DFT results

SrCaSiS<sub>4</sub> (space group Ama2) / DFT-r2SCAN / pressure coefficient of the band gap dE_g/dP: -0.4 meV/GPa / computed band gap volume deformation potential: 0.01 eV / computed change in the smallest direct energy gap per unit volumetric strain: -0.13 eV / bulk modulus −V(∂P/∂V): 37.6 GPa
Ca<sub>2</sub>As<sub>3</sub> (space group P2/c) / DFT-r2SCAN / pressure coefficient of the band gap dE_g/dP: -34.4 meV/GPa / computed band gap volume deformation potential: 1.57 eV / computed change in the smallest direct energy gap per unit volumetric strain: 0.88 eV / bulk modulus −V(∂P/∂V): 45.7 GPa
ordered Cd<sub>0.5</sub>Zn<sub>0.5</sub>S (space group Pmc2<sub>1</sub>) / DFT-r2SCAN / pressure coefficient of the band gap dE_g/dP: 43.6 meV/GPa / computed band gap volume deformation potential: -2.97 eV / computed change in the smallest direct energy gap per unit volumetric strain: -2.97 eV / bulk modulus −V(∂P/∂V): 68.1 GPa [measured: Cd0.5Zn0.5S (alloy): pressure slope of the gap = 53 meV/GPa]
NbIrSe<sub>4</sub> (space group Pmn2<sub>1</sub>) / r²SCAN+rVV10 / pressure coefficient of the band gap dE_g/dP: -35.4 meV/GPa / computed band gap volume deformation potential: 1.25 eV / computed change in the smallest direct energy gap per unit volumetric strain: 1.38 eV / bulk modulus −V(∂P/∂V): 35.2 GPa
PbMnO(BO3) (space group Pnma) / r²SCAN+U / pressure coefficient of the band gap dE_g/dP: 27.0 meV/GPa / computed band gap volume deformation potential: -1.33 eV / computed change in the smallest direct energy gap per unit volumetric strain: -2.84 eV / logarithmic volume derivative of the magnetic moment: 0.08 / bulk modulus −V(∂P/∂V): 49.5 GPa
anhydrite-type sodium perchlorate / DFT-r2SCAN / pressure coefficient of the band gap dE_g/dP: 109 meV/GPa / computed band gap volume deformation potential: -2.82 eV / computed change in the smallest direct energy gap per unit volumetric strain: -3.63 eV / bulk modulus −V(∂P/∂V): 25.9 GPa
HgVF6 (space group R-3) / DFT-r2SCAN / pressure coefficient of the band gap dE_g/dP: -20.8 meV/GPa / computed band gap volume deformation potential: 0.45 eV / computed change in the smallest direct energy gap per unit volumetric strain: 0.26 eV / logarithmic volume derivative of the magnetic moment: 0.05 / bulk modulus −V(∂P/∂V): 21.5 GPa
alpha-trizinc diphosphide (space group P4<sub>2</sub>/nmc) / DFT-r2SCAN / pressure coefficient of the band gap dE_g/dP: -4.5 meV/GPa / computed band gap volume deformation potential: 0.33 eV / computed change in the smallest direct energy gap per unit volumetric strain: 0.33 eV / bulk modulus −V(∂P/∂V): 73.7 GPa
orthorhombic Ba2LaGaS5 (space group Cmc21) / r²SCAN+rVV10 / pressure coefficient of the band gap dE_g/dP: -31.0 meV/GPa / computed band gap volume deformation potential: 1.35 eV / computed change in the smallest direct energy gap per unit volumetric strain: 1.35 eV / bulk modulus −V(∂P/∂V): 43.5 GPa
Ca<sub>2</sub>Al(SO<sub>4</sub>)<sub>2</sub>ClF<sub>2</sub>·4H<sub>2</sub>O (space group I4/m) / DFT-r2SCAN / pressure coefficient of the band gap dE_g/dP: 95.3 meV/GPa / computed band gap volume deformation potential: -4.21 eV / computed change in the smallest direct energy gap per unit volumetric strain: -3.92 eV / bulk modulus −V(∂P/∂V): 44.1 GPa
Ge3N4 (space group I-43d) / DFT-r2SCAN / pressure coefficient of the band gap dE_g/dP: 56.7 meV/GPa / computed band gap volume deformation potential: -11.7 eV / computed change in the smallest direct energy gap per unit volumetric strain: -11.3 eV / bulk modulus −V(∂P/∂V): 206 GPa [measured: Ge3N4 (Fd-3m): bulk modulus = 322 GPa (laser ultrasonics)]
Cs<sub>2</sub>TeBr<sub>4</sub>Cl<sub>2</sub> (space group I4/mmm) / r²SCAN+rVV10 / pressure coefficient of the band gap dE_g/dP: -145 meV/GPa / computed band gap volume deformation potential: 2.22 eV / computed change in the smallest direct energy gap per unit volumetric strain: 1.18 eV / bulk modulus −V(∂P/∂V): 15.3 GPa